Formula	Symmetry	Case	Method	Remark	Result	lab value
Cd2Ge3O8	C2/m	-	mBJ	-	calculated smallest direct gap 4.042 eV	-
CaMg₂Ir	Cmcm, No. 63	+1% biaxial strain in the (001) plane	DFT (PBEsol)	-	density of states within about 0.2 eV of the Fermi level 0.405 states/eV per atom; energy relative to the unstrained cell 1.203 meV/atom; mean in-plane stress, positive in tension 0.908 GPa	-
TiCl₃	-	nanosheet, +1% uniaxial strain along a shortest lattice vector	PET-OMat-S (machine-learned potential)	-	energy relative to the unstrained cell 0.019 meV/atom; uniaxial stress, positive in tension 0.114 N/m	-
GaAlBAs₃	Cm, No. 8	-	DFT (LDA)	-	calculated band gap 0.54 eV	-
C₆H₁₈AlCl₃N₂	Pnma, No. 62	-	rVV10	doubtful	hole mass (harmonic mean over directions) 2.926 m_e	-
CdHg₃S₄	P4̄3m, No. 215	-	MACE-MPA-0 (machine-learned potential)	-	volume 26.9 Å³/atom	-
InAlWO6	P-31c	+2.4% biaxial strain in the (11-20) plane, other dimensions held	DFT (r2SCAN)	-	electron effective mass 0.93 m_e	-
matlockite-type BaFBr	P4/nmm, No. 129	-	WC	-	volume 24.7 Å³/atom	volume = 25.20 Å³/atom (diffraction)
LaYSbBi	R3m, No. 160	-2% uniaxial strain along [11-20]	PET-MAD-S 1.6 (machine-learned potential)	-	energy relative to the unstrained cell 2.355 meV/atom; uniaxial stress, positive in tension -1.103 GPa	-
BaGaP₂O₈	C2/m, No. 12	-	DFT (LDA)	-	density of states within about 0.4 eV of the Fermi level 0.680 states/eV per atom	-
ScPt₂Co	P4/mmm, No. 123	-	DFT (PBEsol)	-	magnetic moment 0.39 μB/atom	-
CuPt₄Ni₃	I4/mmm, No. 139	-	PBEsol+DMFT	-	largest lasting moment of a d shell in the paramagnet 0.359 μB; largest instantaneous moment of a d shell 1.072 μB; mass enhancement of the quasiparticles 1.569	-